Crystal, Symmetry, System, expt., Functional, Remark, Result
2H-WSe₂, -, -, volume = 20.15 Å³/atom (diffraction), rVV10, -, volume per atom 21.4 A^3/atom
SrAg₂Si₂, I4/mmm, "+2% equibiaxial strain in (001), other strain components zero", -, PET-OMAD-S (machine-learned potential), without LO-TO splitting, highest-frequency Γ mode without LO–TO splitting 392 cm^-1
Zn₂GaIn₃O₈, R3̄m, biaxially strained by +2.4% in the (0001) plane, -, DFT (r2SCAN), -, strain component in the direction normal to (0001) -1.862 %
ScBi₂GaO₆, R3, -, -, DFT (PBEsol), -, CBM effective mass 0.61 m_0
IrPtSi₂, P2₁/m, biaxially strained by +2% in the (010) plane, -, DFT (LDA), -, volume per atom 14.6 A^3/atom
PbZrO₃, P4mm, -, "PbZrO3 (Pbam): volume = 14.27 Å³/atom (100 K, diffraction)", DFT (LDA), -, volume per atom 14.1 A^3/atom
AlB₃N₄, Imm2, pressure: 4.5 GPa, -, GFN1-xTB (tight binding), -, calculated Eg 0.34 eV
rock salt CsI, -, -, CsI (Pm-3m): volume = 47.62 Å³/atom (diffraction), DFT (LDA), -, volume per atom 52.1 A^3/atom
GeSi7, Amm2, -0.5% biaxial strain in the (100) plane, -, rSCAN, doubtful, CBM effective mass 0.32 m_0
La2FeO4, I4/mmm, -, -, PET-OMat-S (machine-learned potential), -, volume per atom 13.9 A^3/atom
ordered Si₂.₅Ge₀.₅N₄, Pm, -, -, DFT (PBEsol), -, directionally averaged hole effective mass (harmonic mean) 1.072 m_0
Ga5P2As2Sb, Cm, -1% biaxial strain in the (001) plane, -, DFT (PBEsol), -, volume per atom 22.3 A^3/atom
Sr₂TiMnO₆, P4/mmm, uniaxial strain ∥ [110]: -1.2%, -, DFT (PBEsol), not the ground state, lattice constant a 3.832 angstrom; unit-cell parameter c 7.656 angstrom; density 5.525 g/cc; ⟨dNN⟩ 2.053 angstrom; shortest Ti–neighbor distance in the first coordination shell 1.916 angstrom; longest Ti bond length in the first coordination shell 1.961 angstrom
α-cristobalite SiO₂, P4₃2₁2, uniaxial strain ∥ [110]: -2%, "unstrained SiO2 (P41212): volume = 14.11 Å³/atom (10 K, diffraction)", DFT (PBEsol), -, volume per atom 12.6 A^3/atom
ZrNbCSi, R3m, -, -, DFT (PBEsol), -, heat of formation -0.64 eV atom⁻¹
FeGa₂Se₄, I4̄2m, -, -, DFT (PBE), -, density 4.863 g/cc; ⟨dNN⟩ 2.445 angstrom; lattice constant a 5.524 angstrom; unit-cell parameter c 11.44 angstrom; average of the 4 shortest interatomic distances from the Fe site 2.435 angstrom